Computed values

monoclinic Tl2Te3 (No. 9); r2SCAN+rVV10; formation energy per atom: -0.18 eV atom⁻¹; vs measured: Tl2Te3 (C2/c): formation enthalpy = -90.2 kJ/mol (at 298 K, by electromotive force measurements)